DFT results

* TiTaNi2Si2 (Amm2): DFT-r2SCAN lattice constant a 3.228 Å, lattice constant b 3.931 Å, lattice constant c 12.81 Å, density 8.221 g/cm³, mean distance to the nearest neighbour 2.485 Å
* Li3ClI2 (Imm2): DFT-r2SCAN lattice constant a 4.340 Å, lattice constant b 13.07 Å, lattice constant c 5.990 Å, density 3.031 g/cm³, mean distance to the nearest neighbour 2.515 Å, shortest distance from Li to its first shell of neighbours 2.375 Å
* SrCa2Te3 (P-3m1): DFT-HSE06 lattice constant a 4.584 Å, lattice constant c 11.24 Å, density 4.471 g/cm³, mean distance to the nearest neighbour 3.223 Å, mean distance from Te to its 6 nearest neighbours 3.243 Å
* Fe2CoSi (I-4m2): DFT-r2SCAN lattice constant a 3.936 Å, lattice constant c 5.565 Å, density 7.654 g/cm³, mean distance to the nearest neighbour 2.410 Å, mean distance from Co to its 8 nearest neighbours 2.410 Å
* β-tungsten diphosphide, -1% isotropic strain within the (001) plane: DFT-r2SCAN lattice constant a 3.150 Å, lattice constant b 11.06 Å, lattice constant c 5.024 Å, density 9.326 g/cm³, mean distance to the nearest neighbour 2.259 Å, shortest distance from P to its first shell of neighbours 2.154 Å [expt.: WP2 (Cmc21): a = 3.165, b = 11.16, c = 4.973 Å (diffraction, on the paper's own axes); unstrained WP2 (MoP2 type, Cmc21): density 9.17 g/cm³]
* Cu2ZnSiS3Se (Cm): DFT-r2SCAN lattice constant a 7.520 Å, lattice constant b 7.457 Å, lattice constant c 6.494 Å, density 4.406 g/cm³, mean distance to the nearest neighbour 2.228 Å, β of the conventional cell 125.0 °
* B2NP (I-42d), -3.6% isotropic strain within the (001) plane: DFT-r2SCAN lattice constant a 3.967 Å, lattice constant c 8.261 Å, density 3.402 g/cm³, mean distance to the nearest neighbour 1.684 Å, shortest distance from N to its first shell of neighbours 1.616 Å, longest distance from N to its first shell of neighbours 1.616 Å
* α-BFO, ε_[0001] = -1.5%, uniaxial: DFT-HSE06 lattice constant a 5.587 Å, lattice constant c 13.77 Å, density 8.372 g/cm³, mean distance to the nearest neighbour 2.006 Å, shortest distance from Bi to its first shell of neighbours 2.244 Å, longest distance from Bi to its first shell of neighbours 2.530 Å [expt.: unstrained BiFeO3 (R3c): density 8.38 g/cm³ (bulk); unstrained BiFeO3 (rhombohedral, R3c): a = 5.563, c = 13.829 Å (ceramic, X-ray diffraction)]
* Ti2Pt2GeSi (R3m), -2% isotropic strain within the (0001) plane: DFT-r2SCAN lattice constant a 4.092 Å, lattice constant c 41.59 Å, density 9.688 g/cm³, mean distance to the nearest neighbour 2.524 Å, shortest distance from Ge to its first shell of neighbours 2.536 Å, longest distance from Ge to its first shell of neighbours 2.605 Å
* La2HfZrN2O4 (C2): DFT-r2SCAN lattice constant a 10.03 Å, lattice constant b 5.878 Å, lattice constant c 5.870 Å, density 7.562 g/cm³, mean distance to the nearest neighbour 2.175 Å, β of the conventional cell 125.7 °
* ScClI2 (C2/m): HSE06+D3 lattice constant a 7.193 Å, lattice constant b 11.77 Å, lattice constant c 7.390 Å, density 3.718 g/cm³, mean distance to the nearest neighbour 2.688 Å, β of the conventional cell 107.4 °
* BeZnTe2 (P3m1), -2.25% isotropic strain within the (0001) plane: DFT-r2SCAN lattice constant a 4.056 Å, lattice constant c 6.932 Å, density 5.542 g/cm³, mean distance to the nearest neighbour 2.487 Å, shortest distance from Te to its first shell of neighbours 2.451 Å, longest distance from Te to its first shell of neighbours 2.623 Å
* Ba3CaTa2O9 (P-3m1): DFT-r2SCAN lattice constant a 5.908 Å, lattice constant c 7.298 Å, density 7.212 g/cm³, mean distance to the nearest neighbour 2.182 Å, shortest distance from Ca to its first shell of neighbours 2.269 Å, longest distance from Ca to its first shell of neighbours 2.269 Å [expt.: a = 5.903, c = 7.274 Å (powder, time-of-flight neutron diffraction)]
* As2SSe2 (R-3m), -0.75% biaxial strain in the (0001) plane: rev-vdW-DF2 lattice constant a 3.723 Å, lattice constant c 27.69 Å, density 5.093 g/cm³, mean distance to the nearest neighbour 2.641 Å, shortest distance from Se to its first shell of neighbours 2.623 Å, longest distance from Se to its first shell of neighbours 2.623 Å
* CsNa2CuO2 (I4/mmm): DFT-r2SCAN lattice constant a 4.607 Å, lattice constant c 9.975 Å, density 4.305 g/cm³, mean distance to the nearest neighbour 2.232 Å
* antimony triselenide (Sb2Se3) (P21/m): DFT-PBEsol (remark: doubtful) lattice constant a 6.833 Å
* Hf2SnS6 (P-3m1), at 0.5 GPa: HSE06+D3 lattice constant a 3.618 Å, lattice constant c 17.82 Å, density 5.492 g/cm³, mean distance to the nearest neighbour 2.537 Å, shortest distance from S to its first shell of neighbours 2.531 Å, longest distance from S to its first shell of neighbours 2.547 Å
* Zn2Sn2P3Sb (C2): DFT-HSE06 lattice constant a 13.01 Å, lattice constant b 5.824 Å, lattice constant c 5.842 Å, density 4.886 g/cm³, mean distance to the nearest neighbour 2.462 Å, β of the conventional cell 116.5 °
* germanium carbide (GeC) (R-3m), -1.5% isotropic strain within the (0001) plane: DFT-r2SCAN lattice constant a 3.180 Å, lattice constant c 16.44 Å, density 5.859 g/cm³, mean distance to the nearest neighbour 1.773 Å, shortest distance from Ge to its first shell of neighbours 1.974 Å, longest distance from Ge to its first shell of neighbours 1.974 Å
* PbSn3Te4 (Cmmm): DFT-r2SCAN lattice constant a 9.078 Å, lattice constant b 12.84 Å, lattice constant c 4.535 Å, density 6.747 g/cm³, mean distance to the nearest neighbour 3.192 Å, mean distance from Te to its 6 nearest neighbours 3.209 Å
* Nb4Pt (C2/m): DFT-r2SCAN lattice constant a 13.41 Å, lattice constant b 4.655 Å, lattice constant c 2.780 Å, density 10.92 g/cm³, mean distance to the nearest neighbour 2.748 Å, β of the conventional cell 96.83 °
* AuSnSb (P3m1), at 6 GPa: DFT-r2SCAN lattice constant a 3.998 Å, lattice constant c 5.013 Å, density 10.47 g/cm³, mean distance to the nearest neighbour 2.756 Å, shortest distance from Sb to its first shell of neighbours 2.755 Å, longest distance from Sb to its first shell of neighbours 2.755 Å
* HfSnS4 (P-3m1), +1.5% biaxial strain in the (0001) plane: r2SCAN+D3(BJ) lattice constant a 3.693 Å, lattice constant c 11.71 Å, density 5.109 g/cm³, mean distance to the nearest neighbour 2.565 Å, shortest distance from Sn to its first shell of neighbours 2.578 Å, longest distance from Sn to its first shell of neighbours 2.578 Å
* Na3Li3TePo2 (Imm2), +2.25% uniaxial strain along [001]: DFT-r2SCAN lattice constant a 4.973 Å, lattice constant b 14.90 Å, lattice constant c 7.230 Å, density 3.938 g/cm³, mean distance to the nearest neighbour 3.045 Å, shortest distance from Na to its first shell of neighbours 3.037 Å
* AlB2P3 (P3m1), at 12 GPa: DFT-r2SCAN lattice constant a 3.307 Å, lattice constant c 8.430 Å, density 2.944 g/cm³, mean distance to the nearest neighbour 1.984 Å, shortest distance from P to its first shell of neighbours 1.928 Å, longest distance from P to its first shell of neighbours 2.002 Å
* HfSn2GeO8 (Cmmm): DFT-r2SCAN lattice constant a 6.621 Å, lattice constant b 6.647 Å, lattice constant c 6.268 Å, density 7.423 g/cm³, mean distance to the nearest neighbour 1.976 Å
* SnSi3 (Pmma), ε_[001] = -3%, uniaxial: DFT-r2SCAN lattice constant a 4.026 Å, lattice constant b 4.087 Å, lattice constant c 11.18 Å, density 3.663 g/cm³, mean distance to the nearest neighbour 2.421 Å, shortest distance from Si to its first shell of neighbours 2.380 Å
* tellurium (Te) (R-3): DFT-HSE06 lattice constant a 12.29 Å, lattice constant c 5.291 Å, density 5.506 g/cm³, mean distance to the nearest neighbour 2.780 Å, shortest distance from Te to its first shell of neighbours 2.780 Å, longest distance from Te to its first shell of neighbours 3.694 Å [expt.: Te (hcp): density 6240 kg/m³]
* HfTaNb2C4 (Cmmm): DFT-r2SCAN lattice constant a 6.388 Å, lattice constant b 9.016 Å, lattice constant c 3.190 Å, density 10.72 g/cm³, mean distance to the nearest neighbour 2.241 Å
* Er2BiTe (R-3m), at 1.5 GPa: DFT-PBEsol lattice constant a 4.367 Å, lattice constant c 21.44 Å, density 9.442 g/cm³, mean distance to the nearest neighbour 3.084 Å, shortest distance from Er to its first shell of neighbours 3.078 Å, longest distance from Er to its first shell of neighbours 3.103 Å
* Co2Ni3Cu (P4/mmm): DFT-r2SCAN lattice constant a 2.461 Å, lattice constant c 10.61 Å, density 9.240 g/cm³, mean distance to the nearest neighbour 2.449 Å, mean distance from Cu to its 12 nearest neighbours 2.494 Å
* Co2GaGe2 (P-3m1): DFT-r2SCAN lattice constant a 4.052 Å, lattice constant c 4.721 Å, density 8.236 g/cm³, mean distance to the nearest neighbour 2.376 Å